DFT results

TiNb2C3 [Immm] by SevenNet-0 (machine-learned potential) → Hill shear modulus 131.3 GPa, Young's modulus (Voigt–Reuss–Hill average) 341.4 GPa, max. Γ phonon freq. (computed cell) 579.8 1/cm, excess enthalpy over a mechanical mixture of Fm-3m TiC and Fm-3m NbC -26.48 meV/atom, Poisson's ratio νH in the Hill approximation 0.300, polycrystalline longitudinal sound velocity 8.242 km/s
CoCu [P-6m2] by SevenNet-0 (machine-learned potential) → Hill shear modulus 48.11 GPa, Young's modulus (Voigt–Reuss–Hill average) 129.8 GPa, elastic stiffness constant C11 226.9 GPa, elastic stiffness constant C12 132.0 GPa, elastic stiffness constant C13 85.81 GPa, elastic stiffness constant C33 231.3 GPa
TiNbGe4 [F222] by PET-MAD-S 1.6 (machine-learned potential) → Hill shear modulus 91.46 GPa, Young's modulus (Voigt–Reuss–Hill average) 219.4 GPa
Mn2FeSn [Ama2] by MACE-MPA-0 (machine-learned potential) → Hill shear modulus 47.04 GPa, Young's modulus (Voigt–Reuss–Hill average) 118.3 GPa
CHf5N5Zr [Cm] by PET-MAD-S 1.6 (machine-learned potential) → Hill shear modulus 143.1 GPa, Young's modulus (Voigt–Reuss–Hill average) 353.5 GPa, max. Γ phonon freq. (computed cell) 596.5 1/cm, excess enthalpy over a mechanical mixture of C2/m Hf6CN5 and C2/m Zr6CN5 -6.602 meV/atom, Poisson's ratio νH in the Hill approximation 0.235, polycrystalline longitudinal sound velocity 5.769 km/s
ordered Ta0.25Nb0.75As1.5P0.5 [Cm] by MACE-MPA-0 (machine-learned potential) → Hill shear modulus 75.51 GPa, Young's modulus (Voigt–Reuss–Hill average) 193.9 GPa, max. Γ phonon freq. (computed cell) 305.5 1/cm, excess enthalpy over a mechanical mixture of C2/m Nb2As3P and C2/m Ta2As3P -3.320 meV/atom
ErNiRuSi2 [I-4m2] by MACE-MPA-0 (machine-learned potential) → Hill shear modulus 68.00 GPa, Young's modulus (Voigt–Reuss–Hill average) 177.0 GPa, elastic stiffness constant C11 219.8 GPa, elastic stiffness constant C12 95.54 GPa, elastic stiffness constant C13 119.2 GPa, elastic stiffness constant C33 235.2 GPa
Ge3Si3N8 [Cc] by MACE-MPA-0 (machine-learned potential) → Hill shear modulus 100.6 GPa, Young's modulus (Voigt–Reuss–Hill average) 255.2 GPa
Cd2Cs3F9Pb [P-3m1] by PET-MAD-S 1.6+D3(BJ) (machine-learned potential) → Hill shear modulus 23.53 GPa, Young's modulus (Voigt–Reuss–Hill average) 62.03 GPa, max. Γ phonon freq. (computed cell) 462.9 1/cm, excess enthalpy over a mechanical mixture of Pm-3m CsPbF3 and Pm-3m CsCdF3 -2.991 meV/atom, Poisson's ratio νH in the Hill approximation 0.318, polycrystalline longitudinal sound velocity 3.892 km/s
ordered HgS0.5Se0.5 [Pmn21] by MACE-MPA-0 (machine-learned potential) → Hill shear modulus 13.11 GPa, Young's modulus (Voigt–Reuss–Hill average) 35.69 GPa, Poisson's ratio νH in the Hill approximation 0.361, polycrystalline longitudinal sound velocity 2.871 km/s, speed of sound (shear waves, polycrystal) 1.338 km/s, Debye temperature ΘD from the average sound velocity 145.9 K
Cd2S3Se2TeZn4 [Cm] by Stillinger-Weber (force field) → Hill shear modulus 33.30 GPa, Young's modulus (Voigt–Reuss–Hill average) 86.77 GPa, max. Γ phonon freq. (computed cell) 432.6 1/cm, excess enthalpy over a mechanical mixture of Cm Cd2Zn4S3Te3 and Cm Cd2Zn4S3Se3 21.86 meV/atom, Poisson's ratio νH in the Hill approximation 0.303, polycrystalline longitudinal sound velocity 4.828 km/s
AlN [F-43m] by r²SCAN → Hill shear modulus 133.3 GPa, Young's modulus (Voigt–Reuss–Hill average) 330.6 GPa, elastic stiffness constant C11 310.3 GPa, elastic stiffness constant C12 163.4 GPa, elastic stiffness constant C44 198.5 GPa, Poisson's ratio νH in the Hill approximation 0.240 [observed: AlN (P63mc): shear modulus 131 GPa, Poisson's ratio 0.24 (ceramic, 298 K, hot-pressed); AlN (hexagonal, P63mc): Young's modulus 350 GPa (ceramic)]
ordered CsBr0.5Cl0.5 [Fm-3m] by PBE+D3(BJ) → Hill shear modulus 8.85 GPa, Young's modulus (Voigt–Reuss–Hill average) 22.45 GPa, max. Γ phonon freq. (computed cell) 98.29 1/cm, excess enthalpy over a mechanical mixture of Pm-3m CsBr and Pm-3m CsCl 7.197 meV/atom, Poisson's ratio νH in the Hill approximation 0.269, polycrystalline longitudinal sound velocity 2.590 km/s
ordered In0.5Ga0.5AlO3 [R3] by MACE-MPA-0 (machine-learned potential) → Hill shear modulus 94.74 GPa, Young's modulus (Voigt–Reuss–Hill average) 244.7 GPa, max. Γ phonon freq. (computed cell) 665.8 1/cm, excess enthalpy over a mechanical mixture of R32 GaAlO3 and R32 InAlO3 4.377 meV/atom, Poisson's ratio νH in the Hill approximation 0.291, polycrystalline longitudinal sound velocity 7.628 km/s
As4GaIn5Sb2 [Pm] by MACE-MPA-0 (machine-learned potential) → Hill shear modulus 19.56 GPa, Young's modulus (Voigt–Reuss–Hill average) 51.50 GPa, max. Γ phonon freq. (computed cell) 221.9 1/cm, Poisson's ratio νH in the Hill approximation 0.317, calculated Vickers hardness (empirical relation) 2.953 GPa, polycrystalline longitudinal sound velocity 3.694 km/s
ordered HfSnS2.5SeTe0.5 [P1] by PET-MAD-S 1.6 (machine-learned potential) → Hill shear modulus 23.49 GPa, Young's modulus (Voigt–Reuss–Hill average) 59.06 GPa, max. Γ phonon freq. (computed cell) 312.8 1/cm, excess enthalpy over a mechanical mixture of Cm Sn4S5Se2Te and Cm Hf4S5Se2Te 31.99 meV/atom
ordered AlAs0.2P0.4Sb0.4 [P1] by MACE-MPA-0 (machine-learned potential) → Hill shear modulus 34.87 GPa, Young's modulus (Voigt–Reuss–Hill average) 90.22 GPa, max. Γ phonon freq. (computed cell) 381.7 1/cm, excess enthalpy over a mechanical mixture of C2 Al5As3Sb2 and C2 Al5P3Sb2 0.087 meV/atom
ordered CdS0.5Se0.5 [Pmn21] by GGA-PBEsol → Hill shear modulus 16.44 GPa, Young's modulus (Voigt–Reuss–Hill average) 45.00 GPa, Poisson's ratio νH in the Hill approximation 0.368, polycrystalline longitudinal sound velocity 3.868 km/s, speed of sound (shear waves, polycrystal) 1.766 km/s, Debye temperature ΘD from the average sound velocity 198.9 K
Pb6S3Se2Te [C2/m] by PET-OMAD-S (machine-learned potential) → Hill shear modulus 20.87 GPa, Young's modulus (Voigt–Reuss–Hill average) 54.74 GPa, max. Γ phonon freq. (computed cell) 179.8 1/cm, excess enthalpy over a mechanical mixture of R-3m Pb2TeS and R-3m Pb2SeS 5.839 meV/atom, Poisson's ratio νH in the Hill approximation 0.311, polycrystalline longitudinal sound velocity 3.074 km/s
ordered InAs0.25P0.75 [P-43m] by GFN1-xTB (tight binding) → Hill shear modulus 22.73 GPa, Young's modulus (Voigt–Reuss–Hill average) 60.90 GPa, elastic stiffness constant C11 83.95 GPa, elastic stiffness constant C12 53.10 GPa, elastic stiffness constant C44 29.47 GPa, Poisson's ratio νH in the Hill approximation 0.340
MgO (magnesia) [Fm-3m] by GGA-PBEsol → Hill shear modulus 127.7 GPa, Young's modulus (Voigt–Reuss–Hill average) 303.0 GPa, elastic stiffness constant C11 300.5 GPa, elastic stiffness constant C12 91.71 GPa, elastic stiffness constant C44 146.0 GPa, Poisson's ratio νH in the Hill approximation 0.187 [observed: shear modulus 130.3 GPa (rock salt, single crystal, 300 K, Brillouin light scattering with XRD), Young's modulus 310 GPa (at room temperature, on a single crystal), C11 286 GPa (single crystal, 298 K, adiabatic), C12 96.5 GPa (rock salt, single crystal, 293 K), C44 155 GPa (periclase, single crystal, 298 K, adiabatic), Poisson's ratio 0.18 (cubic)]
ordered Sn0.0625Ge0.3125Si0.625 [P1] by PET-OMAD-S (machine-learned potential) → Hill shear modulus 43.37 GPa, Young's modulus (Voigt–Reuss–Hill average) 109.4 GPa, max. Γ phonon freq. (computed cell) 483.2 1/cm, excess enthalpy over a mechanical mixture of Cm Sn3Si5 and Cm Ge3Si5 9.985 meV/atom, Poisson's ratio νH in the Hill approximation 0.261, calculated Vickers hardness (empirical relation) 6.549 GPa
ordered MgSi0.5Ge0.5N2 [Pc] by PET-MAD-S 1.6 (machine-learned potential) → Hill shear modulus 101.3 GPa, Young's modulus (Voigt–Reuss–Hill average) 252.8 GPa, max. Γ phonon freq. (computed cell) 880.1 1/cm, excess enthalpy over a mechanical mixture of Pna21 MgGeN2 and Pna21 MgSiN2 0.710 meV/atom, Poisson's ratio νH in the Hill approximation 0.247, polycrystalline longitudinal sound velocity 8.899 km/s
ZnCdAl4O8 [F-43m] by GGA-PBEsol → Hill shear modulus 80.24 GPa, Young's modulus (Voigt–Reuss–Hill average) 211.4 GPa, max. Γ phonon freq. (computed cell) 813.1 1/cm, excess enthalpy over a mechanical mixture of Fd-3m CdAl2O4 and Fd-3m ZnAl2O4 16.10 meV/atom, Poisson's ratio νH in the Hill approximation 0.317, polycrystalline longitudinal sound velocity 7.839 km/s
zinc blende cadmium(II) sulfide by Stillinger-Weber (force field) → Hill shear modulus 41.66 GPa, Young's modulus (Voigt–Reuss–Hill average) 101.8 GPa, elastic stiffness constant C11 108.0 GPa, elastic stiffness constant C12 37.56 GPa, elastic stiffness constant C44 46.58 GPa [observed: CdS (hexagonal, P63mc): shear modulus 15 GPa (293 K, polycrystal average from single-crystal data), Young's modulus 42 GPa (polycrystal, 293 K)]
CaF4Hf2O4Zn [Cm] by SevenNet-0 (machine-learned potential) → Hill shear modulus 27.35 GPa, Young's modulus (Voigt–Reuss–Hill average) 75.42 GPa, max. Γ phonon freq. (computed cell) 643.1 1/cm
BaSrTiSnO6 [Pmmm] by MACE-MPA-0 (machine-learned potential) → Hill shear modulus 88.21 GPa, Young's modulus (Voigt–Reuss–Hill average) 220.9 GPa, max. Γ phonon freq. (computed cell) 705.4 1/cm, Poisson's ratio νH in the Hill approximation 0.252, polycrystalline longitudinal sound velocity 6.642 km/s, speed of sound (shear waves, polycrystal) 3.824 km/s
Hf4IrSi8Zr3 [Pm] by PET-OMat-S (machine-learned potential) → Hill shear modulus 73.46 GPa, Young's modulus (Voigt–Reuss–Hill average) 189.2 GPa, max. Γ phonon freq. (computed cell) 403.3 1/cm, Poisson's ratio νH in the Hill approximation 0.288, polycrystalline longitudinal sound velocity 5.351 km/s, speed of sound (shear waves, polycrystal) 2.921 km/s
ordered CdTe0.125Se0.875 [P3m1] by PET-MAD-S 1.6+D3(BJ) (machine-learned potential) → Hill shear modulus 13.81 GPa, Young's modulus (Voigt–Reuss–Hill average) 37.82 GPa, max. Γ phonon freq. (computed cell) 189.9 1/cm, excess enthalpy over a mechanical mixture of P63mc CdTe and P63mc CdSe 6.160 meV/atom, Poisson's ratio νH in the Hill approximation 0.369, polycrystalline longitudinal sound velocity 3.440 km/s
Ag3Sn2Zr3 [P4mm] by PET-OMat-S (machine-learned potential) → Hill shear modulus 31.99 GPa, Young's modulus (Voigt–Reuss–Hill average) 85.76 GPa, elastic stiffness constant C11 123.2 GPa, elastic stiffness constant C12 67.99 GPa, elastic stiffness constant C13 77.79 GPa, elastic stiffness constant C33 113.0 GPa
ordered Ba0.5Sr0.5Zr0.5Ti0.5O3 [Pmmm] by MACE-MPA-0+D3(BJ) (machine-learned potential) → Hill shear modulus 88.76 GPa, Young's modulus (Voigt–Reuss–Hill average) 225.6 GPa, max. Γ phonon freq. (computed cell) 766.0 1/cm
ordered InSe0.75S0.25 [Cm] by PET-OMAD-S+D3(BJ) (machine-learned potential) → Hill shear modulus 18.56 GPa, Young's modulus (Voigt–Reuss–Hill average) 47.22 GPa